{"formula": "hexagonal Ga2 O6 Si1 Zn1", "sg": "P6̄m2", "xc": "r2SCAN+D3(BJ)", "average volume per atom [Å³ per atom]": 10.3}
{"formula": "monoclinic Hf1 Mo2 S8 Sn1", "sg": "P2/m", "case": "at 4 GPa", "xc": "rev-vdW-DF2", "average volume per atom [Å³ per atom]": 18.5}
{"formula": "tetragonal Al5 Co4 Mn1", "sg": "P4/mmm", "case": "+0.75% [100] uniaxial strain", "xc": "PBEsol", "average volume per atom [Å³ per atom]": 11.5}
{"formula": "orthorhombic Ag2 Ge1 Hg1 S2 Se2", "sg": "Fmm2", "xc": "PBEsol", "average volume per atom [Å³ per atom]": 24.1}
{"formula": "orthorhombic Ga1 Mg2 N4 Sb1", "sg": "Pmc2₁", "xc": "HSE06", "average volume per atom [Å³ per atom]": 12.9}
{"formula": "tetragonal Br2 Cl2 K2 Mg1", "sg": "I4/mmm", "xc": "PET-MAD-S 1.6 (machine-learned potential)", "average volume per atom [Å³ per atom]": 29.0}
{"formula": "monoclinic Fe1 Hf5", "sg": "C2/m", "case": "+1% [001] uniaxial strain", "xc": "r2SCAN", "average volume per atom [Å³ per atom]": 20.0}
{"formula": "Sc5Hf3C8", "sg": "R-3m", "xc": "SevenNet-l3i5 (machine-learned potential)", "average volume per atom [Å³ per atom]": 12.7}
{"formula": "InAlPSb", "sg": "P-4m2", "xc": "PBEsol", "average volume per atom [Å³ per atom]": 27.0}
{"formula": "hexagonal Al2 Ba1 O4", "sg": "P6₃22", "measured": "volume 14.88 Å³/atom (diffraction)", "xc": "PBEsol", "average volume per atom [Å³ per atom]": 14.9}
{"formula": "tetragonal Mo5 Ti3", "sg": "P4/mmm", "xc": "EAM (force field)", "average volume per atom [Å³ per atom]": 16.2}
{"formula": "triclinic Cu4 Pb1 Zn1", "sg": "P1̄", "xc": "PBEsol", "average volume per atom [Å³ per atom]": 14.4}